calcium yttrium selenide (CaYSe2) (P4/mmm); SG4; DOS near E_F (about ±0.2 eV) 0.291 states/eV per atom; avg. Fermi velocity v_F 8.031 10⁵ m/s
NaNO3 (Pmmn); PBEsol; V/N 11.8 Å3/atom; vs measured: NaNO3 (R-3c): volume 12.48 Å³/atom (293 K, diffraction)
hafnium cadmium carbide (Hf2CdC) (R-3m); r2SCAN; formation energy -0.68 eV per atom
Pd-Au-Sn compound PdAuSn (F-43m); revTPSS; computed bandgap energy 0.00 eV
ordered Ga0.8Al0.2N (I-4); HSE06; computed minimum direct band gap 3.500 eV; vs measured: Ga0.8Al0.2N (alloy, P63mc): optical gap 3.88 eV (film, n-type, on sapphire, from transmission cut-off near 320 nm, nominal composition, optical transmission)
sodium barium arsenide (NaBaAs) (P63/mmc); PET-OMat-S (machine-learned potential); formation energy -0.76 eV per atom
ordered MoS0.5SeTe0.5 (P3m1); rVV10; formation energy -0.36 eV per atom
PbCd2Te3 (Imm2); MACE-MPA-0 (machine-learned potential); V/N 41.0 Å3/atom
Zr-Ru-Co-Al compound ZrRuCoAl (F-43m); r2SCAN; V/N 14.5 Å3/atom
K-Sr-Ca compound KSr2Ca3 (P4/mmm); PET-MAD-S 1.6 (machine-learned potential); formation energy 0.07 eV per atom
O3 Si1 Zn1 (Amm2); PBEsol; ε(0) 6.2
Mg-Nb-Cu compound MgNbCu4 (F-43m); PET-MAD-S 1.6 (machine-learned potential); isotropic aggregate V_P 5.364 km/s; polycrystalline shear wave velocity 2.800 km/s; θ_D^el 391.1 K
Cd6 S2 Se1 Te3 (P3m1); r2SCAN; mass per unit volume 5.412 g/cc; average nearest-neighbor distance ⟨d_NN⟩ 2.661 angstrom; a-axis lattice constant 4.425 angstrom; lattice constant c 21.72 angstrom; average Cd-site bond length (4 nearest neighbors) 2.716 angstrom
Sr-Pd-Cu compound SrPdCu2 (R-3m); PBEsol; bulk modulus 67 GPa
Ba1 I6 Rb1 Sr1 Tl1 (R3); PBEsol; formation energy -1.63 eV per atom
Na1 P1 S1 Se2 (Immm); PBEsol (remark: doubtful); conduction-band effective mass 0.46 m0
ordered CdNSe1.5S1.5 (P1); rVV10; bulk modulus 40 GPa
barium manganese arsenide (BaMnAs) (P4/nmm), on the lattice of BaMnP; HSEsol; DOS near E_F (about ±0.2 eV) 0.207 states/eV per atom; spin polarisation of the electronic states near the Fermi level -22.97 %; largest on-site spin moment 4.148 μ_B
Zr-Ta-Ag compound ZrTaAg (P4/nmm); PBEsol (remark: without LO-TO splitting); maximum zone-center phonon frequency (no LO-TO splitting) 187 cm⁻¹
RuRh3 (Pmmm); RPA@r2SCAN; formation energy 0.03 eV per atom
ordered K0.5Na0.5TaO3 (Fm-3m), -1.5% biaxial strain in the (001) plane; HSE06+BSE; E_B of the lowest-lying direct exciton 0.469 eV; n at 589 nm including e–h interaction 2.306
manganese fluoride (MnF3) (Pm-3m); PBEsol+DMFT; largest lasting magnetic moment of any d shell in the paramagnetic regime 3.900 μ_B; maximum equal-time d-shell moment 3.952 μ_B
Ba1 Mg1 O8 Si2 Zn2 (P-3); mTASK; conduction-band effective mass 0.42 m0
TiCo2Ni (P4/mmm); PBEsol; V/N 11.2 Å3/atom